Simulation summary

Q: What does PBE give for a sheet of ScTeCl (+3% biaxial strain in its plane) (remark: doubtful)?
A: The electron affinity (EA) is 3.82 eV.

Q: What does PET-MAD-S 1.6 (machine-learned potential) give for CuRh (space group Cmmm) (at 12 GPa)?
A: The atomic volume is 12.2 Å³/atom.

Task: estimate the LDA result for 4H-carborundum (space group P6₃mc) (+1.2% shear strain between [11-20] and [1-100]).
Answer: strain energy 0.895 meV atom⁻¹ and σ_shear 2.362 GPa

Task: estimate the LDA result for MoZrN₂ (space group P3̄m1).
Answer: atomic volume 10.7 Å³/atom

Q: What does LDA give for Co₄Nb₃Ti (space group P4/mmm) (+1% biaxial strain in the (001) plane)?
A: The total magnetic moment per atom is 0.11 μB per atom.

Task: estimate the PBE+SOC result for PbSiGe₂ (space group Pmm2) (+0.8% uniaxial strain along [100]).
Answer: density of states within about 0.2 eV of the Fermi energy 0.080 states/eV per atom

Experiment gives WO3 (P21/c) a band gap of 2.8 eV (n-type).
Task: estimate the r²SCAN+rVV10 result for ReO3-type tungstia.
Answer: theoretical band gap 0.87 eV

When TiNiSn (F-43m) is measured, the Poisson's ratio is 0.271 (half-Heusler, polycrystal, hot-pressed) and the Debye temperature is 417 K (calorimetric, low-temperature specific heat).
Q: What does LDA give for half-Heusler TiNiSn (space group F-43m)?
A: The Voigt-Reuss-Hill Poisson ratio ν_VRH is 0.282, the polycrystalline longitudinal elastic wave velocity vl is 5.928 km/s, the vt (polycrystal) is 3.265 km/s and the elastic Debye temperature θD is 425.6 K.